At the PET-OMAD-S (machine-learned potential) level, ordered In0.75Ga0.25Sb (P3m1, no. 156) shows a bulk modulus of 42 GPa. According to LDA, the indium gallium antimonide InGa2Sb3 (Imm2, no. 44) has a bulk modulus of 52 GPa. According to SevenNet-l3i5 (machine-learned potential), the cobalt silicide Co2Si (Fm-3m, no. 225) has a bulk modulus of 189 GPa. At the LDA level, InSb-IV (Cmcm, no. 63) shows a bulk modulus of 35 GPa. Experiment gives InSb (F-43m) a bulk modulus of 46.6 GPa (293 K). At the r2SCAN level, face-centered cubic Pd shows a bulk modulus of 186 GPa. In experiments on it, the bulk modulus is 180.8 GPa (298 K, isothermal). According to PBE, the scandium yttrium nitride Sc3YN (Pm-3m, no. 221) has a bulk modulus of 76 GPa. According to PET-OMAD-S (machine-learned potential), hcp Au (P63/mmc, no. 194) has a bulk modulus of 161 GPa. Measurements on Au (fcc, Fm-3m) find a bulk modulus of 167 GPa (ultrasonic). At the LDA level, beta-In2Se3 (R-3m) shows a bulk modulus of 44 GPa. As measured, In2Se3 (beta' (monoclinic, layered), C2/m) has a bulk modulus of 41.7 GPa (powder, synchrotron XRD in diamond anvil cell). According to PET-OMat-S (machine-learned potential), the calcium silver gold phosphide Ca2AgAuP2 (P-6m2, no. 187) has a bulk modulus of 68 GPa. At the MACE-MPA-0 (machine-learned potential) level, ordered Zr0.5Hf0.5N (P4/mmm, no. 123) shows a bulk modulus of 267 GPa. According to SevenNet-l3i5 (machine-learned potential), TiSiO4 (P2, no. 3) has a bulk modulus of 61 GPa. According to LDA, Pb2SnGe (P-4m2) has a bulk modulus of 42 GPa.